{"formula": "Na2SrPbCl6", "sg": "R3, #146", "xc": "GGA-PBEsol", "calculated Eg^dir [eV]": 4.299}
{"formula": "CaAl2Te2Se2", "sg": "Pnc2", "xc": "HSE06", "calculated Eg^dir [eV]": 2.880}
{"formula": "BiSb3Te6", "sg": "Pm, #6", "xc": "HSE06+D3(BJ)", "calculated Eg^dir [eV]": 0.316, "direction-averaged hole mass mh (harmonic mean) [m_e]": 0.037, "expt.": "BiSb3Te6 (alloy, R-3m): band gap 0.17 eV (FTIR absorption edge)"}
{"formula": "BaMgSe2", "sg": "Cmcm, #63", "case": "in the unit cell of BaMgS2", "xc": "r²SCAN", "calculated Eg^dir [eV]": 2.247}
{"formula": "WMo3Se7Te", "sg": "P3m1, #156", "case": "external pressure of 4.5 GPa", "xc": "HSE06+D3(BJ)", "calculated Eg^dir [eV]": 1.745}
{"formula": "CsInO2", "sg": "R-3m, #166", "case": "in the unit cell of RbInO2", "xc": "GW (G0W0 from PBEsol)", "calculated Eg^dir [eV]": 3.779}
{"formula": "CaAcGaO4", "sg": "I4mm, #107", "case": "in the unit cell of SrAcGaO4", "xc": "HISS+SOC", "calculated Eg^dir [eV]": 5.704}
{"formula": "ordered Mg0.5Zn0.5O", "sg": "P-6m2, #187", "xc": "HSE06", "calculated Eg^dir [eV]": 3.792, "expt.": "Mg0.5Zn0.5O (alloy, P63mc): band gap 4.5 eV (film)"}
{"formula": "Cd8S6SeTe", "sg": "R3m, #160", "case": "uniaxial strain ε = +1% along [0001]", "xc": "r²SCAN", "remark": "doubtful: the gap is so narrow that the bands may be crossed or inverted", "calculated Eg^dir [eV]": 0.068}
{"formula": "Sr2Hf3S8", "sg": "C2/m, #12", "case": "external pressure of 6 GPa", "xc": "HLE16", "calculated Eg^dir [eV]": 1.973}
{"formula": "Mg2SiO4", "sg": "I-42d", "case": "at 3 GPa", "xc": "DD-r2SCANH", "calculated Eg^dir [eV]": 9.266, "expt.": "Mg2SiO4 (forsterite, Pnma) at ambient pressure: band gap 8.7 eV (300 K, normal-incidence specular reflectance)"}
{"formula": "ZrSiO4", "sg": "I41/a", "case": "on the lattice of ZrGeO4", "xc": "r²SCAN", "calculated Eg^dir [eV]": 4.486}
{"formula": "LiKO", "sg": "R3m, #160", "xc": "HSEsol", "calculated Eg^dir [eV]": 3.317}
{"formula": "KCaAs", "sg": "P4/nmm, #129", "xc": "PBEsol+D3(BJ)", "calculated Eg^dir [eV]": 1.719}
{"formula": "GaOCl", "sg": "P21/m", "xc": "rVV10", "calculated Eg^dir [eV]": 1.903}
{"formula": "ScRhTe", "sg": "F-43m", "case": "+0.75% biaxial strain in the (001) plane", "xc": "LDA", "calculated Eg^dir [eV]": 0.341}
{"formula": "CsClF2", "sg": "C2/m, #12", "xc": "r2SCAN0", "calculated Eg^dir [eV]": 6.850}
{"formula": "Sr4Se2BrCl3", "sg": "Cm", "xc": "r²SCAN", "calculated Eg^dir [eV]": 3.959}
{"formula": "InAl4P3As2", "sg": "Imm2", "case": "-3.6% biaxial strain in the (001) plane", "xc": "DD-r2SCANH", "calculated Eg^dir [eV]": 2.634}
{"formula": "SnCdTe2", "sg": "P3m1, #156", "case": "under biaxial strain of +3% in the (0001) plane, other dimensions fixed", "xc": "HSE06", "calculated Eg^dir [eV]": 0.515}
{"formula": "Li2In2TeSe3", "sg": "C2", "xc": "B1WC", "calculated Eg^dir [eV]": 2.329}
{"formula": "HgZnTe2", "sg": "I-42d", "case": "at 4.5 GPa", "xc": "LDA", "calculated Eg^dir [eV]": 0.487}
{"formula": "AlB2N3", "sg": "I-4m2", "case": "at 3 GPa", "xc": "WC", "calculated Eg^dir [eV]": 3.546}
{"formula": "CuAgGeS2Te", "sg": "Cm, #8", "case": "(010) in-plane biaxial strain of -1.5%", "xc": "N12", "calculated Eg^dir [eV]": 0.438}